lacunar spinel V4GaS8 [F-43m] | DFT (PBEsol) | density of states within about 0.4 eV of the Fermi level: 0.640 states/eV per atom
trigonal TaNb6WC4 [P3m1], at 8 GPa | DFT (PBEsol) | density of states within about 0.4 eV of the Fermi level: 0.443 states/eV per atom
Ti2TaNbCo12 [P4/mmm] | DFT (PBEsol) | density of states within about 0.4 eV of the Fermi level: 1.254 states/eV per atom
orthorhombic CrRu2MgZn [Pmmn], +1.5% equibiaxial strain in (100) | hybrid DFT (HSE06) | density of states within about 0.4 eV of the Fermi level: 0.301 states/eV per atom | energy relative to the unstrained cell: 3.388 meV/atom | mean in-plane stress, positive in tension: 2.709 GPa
hexagonal CaAs [P-62m], +1% [0001] uniaxial strain, lateral dimensions fixed | DFT (PBEsol) | density of states within about 0.4 eV of the Fermi level: 0.154 states/eV per atom | energy relative to the unstrained cell: 0.775 meV/atom | uniaxial stress, positive in tension: 0.963 GPa
orthorhombic Hf2ZrScNb4 [Cmm2], Cmm2 ordering, 67% unlike pairs | DFT (PBEsol) | density of states within about 0.4 eV of the Fermi level: 1.408 states/eV per atom | energy relative to the Cmm2 order with 0% unlike pairs: 4.353 meV/atom
Zr3NbGa2C2 [P-3m1], P-3m1 order with 0% unlike pairs | DFT (r2SCAN) | density of states within about 0.4 eV of the Fermi level: 0.363 states/eV per atom | energy relative to the P3m1 order: 9.651 meV/atom
Ga6AlAsSb6 [R3m] | vdW-DF2 | density of states within about 0.4 eV of the Fermi level: 0.060 states/eV per atom
monoclinic TaCoSe2 [P2_1/c], at 6 GPa | vdW-DF3-opt2 | density of states within about 0.4 eV of the Fermi level: 0.678 states/eV per atom
Sc2AuIn8 [P4/mmm] | DFT (PBEsol) | density of states within about 0.4 eV of the Fermi level: 0.437 states/eV per atom
monoclinic Au8InSn2 [C2/m], -1.5% equibiaxial strain in (001) | DFT (PBEsol) | density of states within about 0.4 eV of the Fermi level: 0.338 states/eV per atom | energy relative to the unstrained cell: 1.322 meV/atom | mean in-plane stress, positive in tension: -0.551 GPa
monoclinic ordered MgNi5As1.5P0.5 [C2] | optB88-vdW | density of states within about 0.4 eV of the Fermi level: 0.613 states/eV per atom
LaMnGe [Pmmn], spins 90° spiral | hybrid DFT (HSE06) | density of states within about 0.4 eV of the Fermi level: 0.427 states/eV per atom | largest spin moment on one atom: 3.857 μB; vs observed: LaMnGe (P4/nmm): ordered moment = 2.41 μB (for Mn, 280 K, neutron powder diffraction)
Nb5Ga3C [P63/mcm] | DFT (r2SCAN) | density of states within about 0.4 eV of the Fermi level: 0.391 states/eV per atom
monoclinic ordered TaTe1.75S0.25 [Pm], +3% equibiaxial strain in (001) | TASK | density of states within about 0.4 eV of the Fermi level: 0.463 states/eV per atom
MgScRhPt [F-43m] | DFT-LDA | density of states within about 0.4 eV of the Fermi level: 0.511 states/eV per atom
UIrPb2 [Immm] | DFT (r2SCAN) (remark: doubtful: it relaxed to a cell whose proportions differ from the given one's by over 8%) | density of states within about 0.4 eV of the Fermi level: 0.802 states/eV per atom | spin polarisation near the Fermi level: 28.29 % | largest spin moment on one atom: 2.953 μB
FePtNi14 [Amm2], -1.5% biaxial strain in the (100) plane | hybrid DFT (HSE06) | density of states within about 0.4 eV of the Fermi level: 0.271 states/eV per atom | spin polarisation near the Fermi level: -18.59 % | largest spin moment on one atom: 3.324 μB
tetragonal C12H36Br2P4Tc [I-42m], at 2 GPa | rVV10 | density of states within about 0.4 eV of the Fermi level: 0.056 states/eV per atom | spin polarisation near the Fermi level: -81.51 % | largest spin moment on one atom: 0.680 μB
cubic MnFe11Ir4 [Pm-3m], -0.8% equibiaxial strain in (001) | DFT (r2SCAN) | density of states within about 0.4 eV of the Fermi level: 0.565 states/eV per atom | spin polarisation near the Fermi level: -35.12 % | largest spin moment on one atom: 3.535 μB | energy relative to the unstrained cell: 1.234 meV/atom | mean in-plane stress, positive in tension: -1.919 GPa
hexagonal Sn3ZnN2 [P6_3/mmc] | OFR2 | density of states within about 0.4 eV of the Fermi level: 0.280 states/eV per atom
tetragonal V4GaB [P4/mcc] | DFT-LDA | density of states within about 0.4 eV of the Fermi level: 0.687 states/eV per atom
orthorhombic ZrRu6Si5 [Cmmm] | r2SCAN+SOC | density of states within about 0.4 eV of the Fermi level: 0.269 states/eV per atom
hexagonal Y2NiGe3 [P6/mmm], -1.5% equibiaxial strain in (11-20) | DFT (PBEsol) | density of states within about 0.4 eV of the Fermi level: 0.393 states/eV per atom | energy relative to the unstrained cell: 5.477 meV/atom | mean in-plane stress, positive in tension: -3.012 GPa